Simulation summary

Task: estimate the BKS (force field) result for beta-quartz SiO2 (at 4 GPa).
Answer: cell volume per atom 13.5 Å3/atom
Experimentally, SiO2 (P6222) at ambient pressure has a volume of 13.23 Å³/atom (diffraction).

Task: estimate the DFT (PBE) result for cubic SnNb3.
Answer: density of states within about 0.2 eV of the Fermi energy 1.432 states/eV per atom

Task: estimate the DFT-LDA result for ordered Hf0.5Ti0.5O2 in Pmn21 ([001]–[010] shear strain: +1.12%) (remark: doubtful).
Answer: hole effective mass (harmonic mean over directions) 3.930 mₑ

Q: What does DFT (r2SCAN) give for ordered GeS0.5Se1.5 in C2 (-1.6% [001] uniaxial strain)?
A: The strain energy E_s is 0.507 meV atom⁻¹ and the σ (uniaxial, tension positive) is -0.360 GPa.

Q: What does DFT (PBE) give for Al4CuRh in I422 (+2% [110] uniaxial strain)?
A: The cell volume per atom is 15.5 Å3/atom.

Q: What does DFT (PBEsol) give for B4N3P in Cm (ε_biax = +0.75% in the (001) plane)?
A: The total (electronic + ionic) dielectric constant is 8.9.

Task: estimate the DFT (PBE) result for a 2D form of Sn2Pb2I7Br (under an in-plane biaxial strain of +2%).
Answer: strain energy E_s 2.552 meV atom⁻¹ and mean normal membrane stress (tension positive) 0.353 N/m

Task: estimate the revPBE+D3(BJ) result for ordered Mg0.75Zn0.25O in Pm-3m.
Answer: cell volume per atom 9.6 Å3/atom